r2SCAN+D3(BJ) run on intermetallic Mg3Ag4Al [R-3m], neutral Mg on the Al site, 32-atom cell, from the pure elements (remark: doubtful: it includes the strain energy of another functional's geometry) finished: E_f = -0.2 eV
r2SCAN+SOC run on Pd3Te (palladium telluride) [I-4], (1 1 0) face, 14.4 Å film finished: electron work function = 4.6 eV
DFT (r2SCAN) run on V5Se4 (vanadium selenide) [I4/m], (1 1 0) face, 6.5 Å film (remark: doubtful) finished: electron work function = 3.7 eV
DFT (r2SCAN) run on GaAl6P6Sb [Cm] finished: unit cell dimension a = 6.811 Å, cell length b = 3.932 Å, c-axis lattice parameter = 22.69 Å
WC run on BaScTe3 (barium scandium telluride) [C2/m], (1 1 0) face, 11.0 Å film finished: ionization potential (IP) = 3.9 eV
MS1 run on TiNiSi-type YPdAl finished: electronic density of states near the Fermi level (within about 0.4 eV) = 0.516 states/eV per atom
DFT-PBEsol run on ScBiO4 (scandium bismuth oxide) [P2/c] (remark: without LO-TO splitting) finished: highest Γ-point phonon frequency = 649 cm-1
MS1 run on intermetallic CoAu2CuSn4(11-20) slab [P3m1], 10.3 Å film finished: electronic density of states near the Fermi level (within about 0.2 eV) = 0.598 states/eV per atom
HSE12 run on CaLa2Ru [C2/m], (100) surface, 12.6 Å film finished: calculated band gap Eg = 0.0 eV
rev-vdW-DF2 run on Ga2AlInSe2S2 [Cm] finished: conduction-band effective mass = 0.14 m_0
DFT (r2SCAN) run on TiNi6Ge6 (titanium nickel germanide) [P6/mmm] finished: net magnetization = 0.1 Bohr magnetons per atom
DFT-PBEsol run on MgPdF4 [Cmmm], (010) surface, 10.0 Å film finished: electron work function = 6.2 eV
DFT (r2SCAN) run on Mg5AgIn4 [P4/mmm], neutral Ag vacancy, 40-atom cell, from the pure elements finished: E_f = 0.6 eV
DFT (r2SCAN) run on ZrTa2Pt2Se10 (zirconium tantalum platinum selenide) [P-3m1], neutral vacant Se site (site 5 of 5), 45-atom cell finished: electronic density of states near the Fermi level (within about 0.4 eV) = 0.323 states/eV per atom
hybrid DFT (HSE06) run on intermetallic Pd2CuSn [P4/mmm], Pb atom occupying a Sn lattice site, 12.5% Pb finished: electronic density of states near the Fermi level (within about 0.4 eV) = 0.320 states/eV per atom
hybrid DFT (HSE06) run on La6GeSe5 [C2/m], S substituting for Se (site 3 of 3), 1 in 15 finished: electronic density of states near the Fermi level (within about 0.4 eV) = 0.386 states/eV per atom
DFT (r2SCAN) run on intermetallic Pd3In [Pm-3m], Be atom occupying a Pd lattice site, 1 in 24 finished: average bond length at the dopant site (12 nearest neighbors) = 2.753 Å, relative variation of the volume per atom = -0.868 %
HISS run on intermetallic Hf2Au3Cu(1 1 0) slab [P4mm], 9.8 Å film finished: calculated band gap Eg = 0.0 eV
DFT-PBEsol run on L12 ZrAl3 finished: atomic volume = 17 Å³ per atom [measured: ZrAl3 (I4/mmm): volume = 17.34 Å³/atom (diffraction)]
MACE-MPA-0 (machine-learned potential) run on Sc4C2SSe [P-6m2] finished: compression modulus = 127 GPa
DFT (r2SCAN) run on KTlCl4 (potassium thallium chloride) [I41/a] finished: calculated lowest direct band-gap energy E_dir = 2.779 eV
DFT (r2SCAN) run on Ba3In2O5Se [P4/mmm], P atom occupying a Se lattice site, 1 in 4 finished: cell spin magnetic moment = 1 μ_B
HSE12s run on K2CdSnS4 (potassium cadmium tin sulfide) [I-42m], (0 0 1) face, 13.4 Å film finished: electron affinity = 5.3 eV
DFT-PBEsol run on ScMoB2 (scandium molybdenum boride) [Amm2], (0 1 0) face, 8.1 Å film finished: electron work function = 3.6 eV
DFT-PBEsol run on Sr3Cu2Zn2As4 [P-3m1], Hg substituting for Cu, 1 in 6 finished: substitutional energy = 0.8 eV
vdW-DF3-opt1 run on ordered Sr1.5Ca0.5Zn(1 1 0) slab [P4/mmm], 8.2 Å film (remark: doubtful: it includes the strain energy of another functional's geometry) finished: specific surface energy = 0.6 J/m²
MACE-MPA-0 (machine-learned potential) run on intermetallic ZrInSn2 [P4/mmm] finished: lowest zone-centre optic mode frequency (negative when imaginary) = 77.58 cm-1
LAK run on Al5As4Sb [Cm], Te substituting for As (site 2 of 4), 1 in 20 (remark: doubtful: it includes the strain energy of another functional's geometry) finished: substitutional energy = 1.6 eV
DFT-PBEsol run on Pt3Pd2 [I4/mmm], (110) surface, 7.8 Å film finished: electron work function = 5.5 eV
r2SCAN+SOC run on Mg2Cd2ZnS5 (magnesium cadmium zinc sulfide) [Cm], (0 1 0) face, 4.0 Å film (remark: doubtful: it includes the strain energy of another functional's geometry) finished: specific surface energy = 0.5 J/m²
DFT (LDA) run on HfPt3S8 [C2/m], sheet, 2 layers finished: ionization potential (IP) = 6.3 eV
MACE-MPA-0 (machine-learned potential) run on Sc2Ti2Sn2O [I4/mmm], (100) surface, 4.1 Å film finished: specific surface energy = 1.2 J/m²